Simulation summary

Ru4Pt5Sb (space group Cmmm) / r2SCAN / formation energy: -0.1 eV per atom
BaMnFe₃O₇ (space group Cc) / HSE06 / magnetic moment: 0.0 μB per atom
LaAg₂F₉ (space group P4/nbm) / r2SCAN / energy to give off F2: 1.06 eV per molecule / mass that the first step gives off as F2: 2.4 %
LiPdHg₂Bi₂ (space group P4₂22) / PBE / volume: 23 Å³ per atom
ScHfIr₆ (space group P4/mmm) / r2SCAN / magnetic moment: 0.0 μB per atom
KH (space group Fm-3m) / r2SCAN / density: 1.47 g/cm³ / energy above competing phases: -90 meV/atom / cohesive energy: 1.88 eV/atom; vs lab value: density 1.47 g/cm³ (B1), cohesive energy 1.89 eV per atom
Cs₃Co₂O₅ (space group Ama2) / r2SCAN+rVV10 / volume: 21 Å³ per atom
SrMn₃O₆ (space group P3̄1m) / r2SCAN / magnetic moment: 0.0 μB per atom
(C₄H₈O₂)(C₂I₂) (space group C2/m) / r2SCAN+D4 / formation energy: 0.0 eV per atom
RbP₃O₈ (space group P1) / r2SCAN / density: 2.26 g/cm³ / energy above competing phases: 13 meV/atom / cohesive energy: 5.04 eV/atom
Na₃PaSe₄ (space group P2/c) / DD-r2SCANH with spin-orbit coupling / excess of the least direct gap over the band gap by DD-r2SCANH: 0.02 eV
Mg2NiH4 (space group Imm2) / r2SCAN / formation energy: -0.3 eV per atom
CeCrOsO₆ (space group P312), transition: Curie / r2SCAN+U fit to orders / mean-field Curie temperature by the fit to orders: 185 K / Curie-Weiss temperature by the fit to orders: -150 K / magnon bandwidth by the fit to orders: 40 meV
Ag₂PbSe₃ (space group Cmc2₁) / r2SCAN+rVV10 / formation energy: -0.1 eV per atom
KInSe2 (space group I-42d) / DD-r2SCANH with spin-orbit coupling / excess of the least direct gap over the band gap by DD-r2SCANH: 0.00 eV
Sr₂SiS₄ (space group Fd3̄m) / HSE06 / calculated band gap: 1.4 eV; vs lab value: Sr2SiS4 (monoclinic P21/m): band gap 4.35 eV (powder, diffuse reflectance)
Se (space group Fd3̄m) / PBE / magnetic moment: 0.0 μB per atom
RaAl₂Se₄ (space group I422) / HSEsol / magnetic moment: 0.0 μB per atom
CoNbO₄ (space group I4₁md) / a Pourbaix diagram (r2SCAN+U, with tabulated energies of ions and oxides) / largest share of its atoms other than O and H that dissolve or leave as gas at pH 0 from 1.23 to 1.8 V: 50 % / volume of the solids with oxygen that it turns into where it is least stable at pH 0 from 1.23 to 1.8 V, over its own: 0.7 / largest driving force to decompose in water at pH 0 from 1.23 to 1.8 V: 0.18 eV per atom
K₃Mn₂OsH₉ (space group P6₃/mmc) / r2SCAN+rVV10 / largest atomic moment: 3.61 μB / magnetisation: 0.00 T / lead of parallel spins over the best other order: -63 meV per magnetic atom
Bi₂Mn₂Ru₃O₁₃ (space group Cm) / r2SCAN / largest atomic moment: 3.94 μB / magnetisation: 0.00 T / lead of parallel spins over the best other order: -49 meV per magnetic atom
TbPtGe (space group Pnma) / PBE (remark: 4f moments left out) / magnetic moment: 0.0 μB per atom
Tl₃CrWCl₉ (space group R3m) / r2SCAN / density: 5.26 g/cm³ / cohesive energy: 3.33 eV/atom
Ag₂ZnI₄ (space group I4̄) / r2SCAN+rVV10 / formation energy: -0.4 eV per atom